Compound	Symmetry	System	Theory	Remark	Result	experiment
Sb4Te3	R-3m	-	r2SCAN+rVV10	-	cell volume per atom 32.2 Å³ per atom	volume 31.50 Å³/atom (293 K, diffraction)
YGa7B8F32	I-42m	-	HSE06 hybrid DFT	-	theoretical energy band gap 1.54 eV	-
Ce4AsS3	I4/mmm	-	r2SCAN+rVV10	the magnetic order is undecided	largest atomic magnetic moment 1.02 μ_B; saturation magnetization 0.01 T; Fermi-level spin polarization magnitude 1 %	-
BeHgTe2(001) slab	I-42d	-	r2SCAN+rVV10	-	surface energy σ 0.49 J/m2	-
Th5GeSe4	Immm	-	r2SCAN+rVV10	97% if the elements aren't told apart	percentage of total facet area from the dominant form in the equilibrium morphology 64 %	-
ordered Cd0.75Zn0.25Se	P-43m	-	G0W0@r2SCAN, before the exciton	-	theoretical QP gap Eg (G₀W₀, no e–h interaction) 1.88 eV	-
SrTa2O6	Pnma	(201) surface	r2SCAN meta-GGA	-	surface energy σ 0.97 J/m2	-
SnAl3In2Ba5	P-6m2	-	r2SCAN meta-GGA	-	cell volume per atom 34.0 Å³ per atom	-
chalcopyrite ZnGeSb2	I-42d	-	r2SCAN+rVV10	-	equilibrium crystal shape (ECS) elongation 1; flatness of the Wulff polyhedron 1.03; percentage of total facet area from the dominant form in the equilibrium morphology 21 %; mean surface energy of the equilibrium morphology 0.72 J/m2; energy of formation for a particle 5 nanometres in size 0.127 eV/atom; sphericity Ψ of the equilibrium particle shape 0.98	-
W2Ta2O11	R-3m	Na interstitial defect	the study of a defect (r2SCAN+rVV10, against HSE06's band edges)	-	E_f(defect) at EF = (EV + EC)/2 for the most favorable chemical potentials -1.22 eV; energy to form the interstitial from its elemental reservoir at a mid-gap Fermi level -3.90 eV; defect formation energy at mid-gap on the lowest-energy site under the most favorable growth conditions -1.22 eV	-
RuCa3NaO6(10-10) slab	R-3c	-	r2SCAN meta-GGA	-	surface energy σ 1.30 J/m2	-
IrMg2CuO6	P2_1/c	-	r2SCAN meta-GGA	-	K0 132 GPa	-
1T-MoS2	-	-	r2SCAN+D4	-	elastic shear modulus 37 GPa; elastic modulus 88 GPa	MoS2 (phase not stated): Young's modulus 270 GPa (ultrathin 2D layer)
Hf2CN(10-14) slab	R-3m	-	RPBE	-	RPBE adsorption energy of O 0.172 eV	-
MgTbSb	P4/nmm	-	r2SCAN+rVV10	-	mean surface energy of the equilibrium morphology 0.74 J/m2; percentage of total facet area from the dominant form in the equilibrium morphology 74 %; flatness of the Wulff polyhedron 1.19; equilibrium crystal shape (ECS) elongation 1; sphericity Ψ of the equilibrium particle shape 0.87; energy of formation for a particle 5 nanometres in size -0.628 eV/atom	-
ordered AlSb0.5P0.5	I-42d	-	r2SCAN+rVV10	-	density 3.52 g/cm3; E_hull (compound itself excluded from the hull) 36 meV/atom; cohesive energy 3.90 eV/atom	-
Ag2ClO4SCN	C2/c	-	HSE06 hybrid DFT	-	enthalpy of formation 0.09 eV/atom	-
BaAu2GeSe4	C2221	-	r2SCAN+rVV10	-	magnetization M 0.00 μ_B/atom	-
ScTaP2O12S	Cc	-	HSE06 hybrid DFT	-	theoretical energy band gap 4.93 eV	-
Y3SbO6	R3	-	HSE06 hybrid DFT	-	theoretical energy band gap 3.71 eV	-
Rh2Si	Pnma	(001) surface	r2SCAN meta-GGA	-	E_vac − EF 4.65 eV	-
Sc2MnFe3	R-3m	-	r2SCAN meta-GGA	-	theoretical energy band gap 0.00 eV	-
Ga2AuPr(0001) slab	R-3m	-	r2SCAN meta-GGA	-	r2SCAN molecular adsorption energy of CH4 -0.24 eV	-
Cs2SiS3	C2/m	-	HSE06 hybrid DFT	-	lowest energy change on exchanging the positions of two dissimilar atoms 2.54 eV	-
BiSc4Se2	Cmcm	-	r2SCAN meta-GGA	-	density 5.71 g/cm3; E_hull (compound itself excluded from the hull) 51 meV/atom; cohesive energy 4.63 eV/atom; DOS at EF 0.55 per eV per atom	-
ordered PbZr0.4Ti0.6O3	Pmm2	-	r2SCAN meta-GGA	-	density 7.76 g/cm3; E_hull (compound itself excluded from the hull) 27 meV/atom; cohesive energy 5.88 eV/atom	-
Sc2LiO3	Cmmm	-	r2SCAN+rVV10	-	K0 179 GPa	-
Ga3AlO6	P-1	-	an optimally tuned hybrid with spin-orbit coupling	-	theoretical energy band gap 5.78 eV	Al0.5Ga1.5O3 (alloy, monoclinic beta, C2/m): band gap 5.15 eV (film, XPS energy loss onset)
BiInTe	P-3m1	-	r2SCAN meta-GGA	-	elastic shear modulus 10 GPa; elastic modulus 26 GPa	-
Na2CoC2O6	R-3	-	HSE06 hybrid DFT	-	theoretical minimum vertical gap between the valence and conduction bands 4.80 eV	-
TaHfC2	R-3m	Ir at infinite dilution	r2SCAN meta-GGA	-	Ir solution enthalpy 2.37 eV; enthalpy of dissolution per Ir atom at saturation 2.87 eV; change in crystal volume on incorporating a single iridium impurity -1.4 Å³	-
Mo4ThNa4O16	I4_1/a	-	r2SCAN meta-GGA	-	cell volume per atom 15.4 Å³ per atom	-